DFT results

V2W3C2N3 in Pm
functional: LDA
volume: 9.4 Å³ per atom

Ag2KVF6 in Fm-3m
functional: SevenNet-0 (machine-learned potential)
volume: 16.6 Å³ per atom

tungstia in Pm-3m, uniaxial strain ∥ [110]: -3%
functional: GGA-PBE
volume: 13.9 Å³ per atom
measured: unstrained WO3 (P21/c): volume = 13.22 Å³/atom (diffraction)

LuInTa2O8 in P2, +1.5% biaxial strain in the (001) plane
functional: r²SCAN
volume: 12.5 Å³ per atom

MnCo3 in P4/mmm
functional: GGA-PBE
volume: 11.6 Å³ per atom

ScGa2In3N6 in C2/m
functional: r²SCAN
volume: 11.4 Å³ per atom

Li2AuGa in F-43m, at 15 gigapascals
functional: PET-OMAD-S (machine-learned potential)
volume: 12.4 Å³ per atom
measured: Li2AuGa (F-43m) at ambient pressure: volume = 14.81 Å³/atom (diffraction)

Sr4Cd4Pb3Te3 in Cm, (001) in-plane biaxial strain of -4.5%
functional: PET-OMAD-S (machine-learned potential)
volume: 30.3 Å³ per atom

lead(II) zirconate in Pm-3m, at 20 gigapascals
functional: SCAN
volume: 13.0 Å³ per atom
measured: PbZrO3 (Pbam) at ambient pressure: volume = 14.27 Å³/atom (100 K, diffraction)

silicon(IV) oxide in P2_13
functional: GGA-PBEsol
volume: 15.4 Å³ per atom
measured: volume = 15.29 Å³/atom (diffraction)

Ti2CN in P4/mmm, +1% biaxial strain in the (100) plane
functional: GFN1-xTB (tight binding)
volume: 9.6 Å³ per atom

GaB2Al3N6 in P31m
functional: PET-OMat-S (machine-learned potential)
volume: 9.1 Å³ per atom

TaNb2AsP2 in Cm
functional: r²SCAN
volume: 16.4 Å³ per atom

bayerite H3AlO3, (100) in-plane biaxial strain of -2%
functional: PBE+D3(BJ)
volume: 6.9 Å³ per atom

Pb2RuSnO6 in Pmm2
functional: MACE-MPA-0 (machine-learned potential)
volume: 13.7 Å³ per atom

GdPd2P2 in I4/mmm
functional: r²SCAN
volume: 16.6 Å³ per atom